Q: What does GGA-PBEsol give for a (100) slab of tetragonal ordered Ga0.2Al0.8P (I-4) (8.7 Å film)?
A: The electron affinity is 4.8 eV.

Q: What does MACE-MPA-0+D3(BJ) (machine-learned potential) give for a sheet of InSb2Se4Br (C2/m) (1 layer)?
A: The formation energy is -0.4 eV per atom.

Q: What does GGA-PBE give for a (001) surface slab of W2MoSi6 (about 10 Å thick ({100} on the underlying tetragonal axes), with Ta for the outermost W)?
A: The mean distance to the nearest neighbour is 2.598 Å, the height between the outermost atoms is 8.068 Å and the distance from a replaced site to the nearest atom of the rest of the film is 2.630 Å.

Task: estimate the GGA-PBEsol result for MgCdCaO3 (C2/m).
Answer: volume 14 Å³ per atom

Q: What does GGA-PBE give for Nb2Mo3 (C2/m)?
A: The density of states within about 0.2 eV of the Fermi level is 0.554 states/eV per atom.

Task: estimate the WC result for monoclinic ScInAl2Zn2O8 (Pm).
Answer: volume 11 Å³ per atom

Task: estimate the GGA-PBEsol result for a (100) slab of monoclinic YSc3In2N6 (C2/m) (14.6 Å film).
Answer: work function 4.1 eV

Q: What does rev-vdW-DF2 give for a sheet of GeBi2Te4 (R-3m) (2 layers)?
A: The electron affinity is 4.4 eV.

Task: estimate the GGA-PBEsol result for a neutral F interstitial in Ge3N4 (I-43d) (28-atom cell).
Answer: net spin moment of the cell 1 μB and largest spin moment on one atom 0.049 μB

Q: What does DFT-LDA give for AgTcO4 (I41/a)?
A: The volume is 12 Å³ per atom.
Experimentally, it has a volume of 13.84 Å³/atom (100 K, diffraction).

Task: estimate the GGA-PBE result for C_As in WC-type tantalum arsenide (under +1.5% of biaxial strain in the (0001) plane, 25% C).
Answer: lattice constant a 3.468 Å, lattice constant c 3.284 Å, mean distance from the doped site to its 6 nearest neighbours 2.479 Å and change in volume per atom -4.687 %

Task: estimate the GGA-PBEsol result for Zn_Ni in trigonal Co2NiSi6 (P-3m1) (1 in 4).
Answer: substitution energy 2.8 eV

Task: estimate the PBE0@PBE result for a (001) slab of monoclinic Al2Ge2O7 (C2/c) (4.6 Å film).
Answer: calculated smallest direct gap 5.883 eV

Task: estimate the DFT-LDA result for neutral Cd_As in trigonal CaCd2As2 (P-3m1) (30-atom cell) (remark: doubtful: a missing or small moment may come from starting with too little spin, or none).
Answer: net spin moment of the cell 0.000 μB and largest spin moment on one atom 0.000 μB

Q: What does HSE06@PBE give for a (0001) slab of α-quartz silica (7.3 Å film)?
A: The electron affinity is 4.4 eV.
As measured, SiO2 (amorphous) has an electron affinity of 0.9 eV (298 K).

Q: What does MACE-MPA-0 (machine-learned potential) give for cubic Ba2SnPbO6 (Fm-3m)?
A: The volume is 16 Å³ per atom.

Q: What does GGA-PBEsol give for a (100) slab of tetragonal ordered CdS0.6Se0.4 (I-4m2) (8.4 Å film)?
A: The electron affinity is 4.3 eV.

Q: What does Tersoff (force field) give for a (10-10) slab of wurtzite gallium nitride (P63mc) (8.3 Å film)?
A: The surface energy is 1.8 J/m².

Task: estimate the DFT-LDA result for hexagonal K2NaSb (P63mc).
Answer: calculated band gap 0.4 eV

Q: What does PET-OMat-S (machine-learned potential) give for Sc2AlInN4 (Cm)?
A: The transverse speed of sound in a polycrystal is 4.718 km/s and the elastic Debye temperature is 697.3 K.

Q: What does GGA-PBE give for Pb_Bi in rhombohedral LiBiSn2O6 (R3) (1 in 4)?
A: The lattice constant a is 5.475 Å, the lattice constant c is 16.25 Å, the mean distance from the doped site to its 3 nearest neighbours is 2.323 Å and the change in volume per atom is -0.247 %.

Q: What does GGA-PBE give for Sb substituting for Ge (next to 1 Si and 3 Sn) in Sn2SiGe3 (P3m1) (1 in 12) (remark: doubtful: it includes the strain energy of another functional's geometry)?
A: The substitution energy is 0.5 eV.

Q: What does r2SCAN meta-GGA give for SrCaPBr (P4/mmm) (remark: doubtful: so small a gap may close between the k-points)?
A: The calculated band gap is 0.1 eV.

Q: What does GGA-PBE give for the (100) surface of TiCu (Pnma) (10.4 Å film)?
A: The surface energy is 1.7 J/m².

Task: estimate the DFT-LDA result for the (010) surface of GaAl3As3Sb (Cm) (10.2 Å film).
Answer: mean distance to the nearest neighbour 2.450 Å, distance between the film's outermost nuclei 9.009 Å and shortest distance between two atoms 2.393 Å

Q: What does r2SCAN meta-GGA give for an atomically thin sheet of ordered Hf0.5Zr0.5PI?
A: The ionization energy is 5.8 eV.

Q: What does GGA-PBEsol give for a (11-20) slab of trigonal Mg3SSe2 (P3m1) (6.2 Å film)?
A: The electron affinity is 3.3 eV.

Task: estimate the GGA-PBEsol result for a (110) slab of tetragonal BeZnO2 (I-42d) (6.0 Å film).
Answer: ionization energy 6.3 eV

Q: What does r2SCAN meta-GGA give for neutral Ni_S in tetragonal trinickel tetrasulfide (I41/amd) (28-atom cell)?
A: The density of states within about 0.4 eV of the Fermi level is 0.483 states/eV per atom.

Task: estimate the GGA-PBEsol result for neutral v_C in tetragonal hafnium carbide (I4/mmm) (under +0.5% of biaxial strain in the (001) plane, 32-atom cell, Hf-rich).
Answer: formation energy -0.7 eV

Q: What does GGA-PBE give for Zn_Si in epsilon-cobalt monosilicide (1 in 16) (remark: doubtful: the moment doesn't fit the electron count, so bands are partly filled on this k-mesh)?
A: The calculated gap between filled and empty levels is 0.000 eV.

Task: estimate the GGA-PBE result for hexagonal Na6SiTe (P-6m2).
Answer: formation energy -0.3 eV per atom